First-principles data

Q: What does PBE+D3(BJ) give for In5PAs2Sb2 [Cm]?
A: The calculated electronic band gap is 0.00 eV.

Q: What does MACE-MPA-0 (machine-learned potential) give for SnGeSe4 [Cmmm] (remark: doubtful: it relaxed to a cell whose proportions differ from the given one's by over 8%)?
A: The minimum optical phonon frequency ω_min at the Γ point (imaginary modes negative) is -57.96 1/cm.

Q: What does PBEsol give for BaCaCr2O6 [P4/mmm] (-2% biaxial strain in the (001) plane) (remark: not the ground state; doubtful)?
A: The magnetic moment per atom is 0.38 Bohr magnetons per atom.

Task: estimate the r²SCAN+D3(BJ) result for moschelite (HgI).
Answer: cell volume per atom 35.8 Å³/atom
As measured, HgI (I4/mmm) has a volume of 34.92 Å³/atom (150 K, diffraction).

Q: What does CHGNet 0.3.0 (machine-learned potential) give for Ba2BiTaO6 [P4/mmm] (at 6 GPa)?
A: The cell volume per atom is 15.7 Å³/atom.

Q: What does r2SCAN give for KNbF3 [Pm-3m] (at 12 GPa)?
A: The cell volume per atom is 14.1 Å³/atom.

Q: What does PBEsol give for Mo2Si5C7 [R3m] (at 8 GPa)?
A: The DOS within ~0.4 eV of EF is 0.264 states/eV per atom.

Task: estimate the PET-MAD-S 1.6 (machine-learned potential) result for ordered Hf0.25Zr0.75O2 [Cmmm] (at 2 GPa).
Answer: cell volume per atom 10.8 Å³/atom

Task: estimate the AM05 result for SrMg2N2 [P4mm] (-0.5% uniaxial strain along [100]).
Answer: hole conductivity effective mass (directional harmonic mean) 1.128 m0, strain energy Es 0.206 meV/atom and uniaxial stress (+ tensile, − compressive) -0.829 GPa

Q: What does PBE give for CrMoO6 [Pmm2]?
A: The heat of formation is -1.69 eV atom⁻¹.

Task: estimate the PBEsol result for antiperovskite Sc3InB (at 6 GPa).
Answer: cell volume per atom 18.7 Å³/atom
Experiment gives Sc3InB (Pm-3m) at ambient pressure a volume of 18.96 Å³/atom (diffraction).

Q: What does r2SCAN give for FePdB2 [I-4m2] (remark: doubtful: it includes the strain energy of another functional's geometry)?
A: The heat of formation is -0.06 eV atom⁻¹.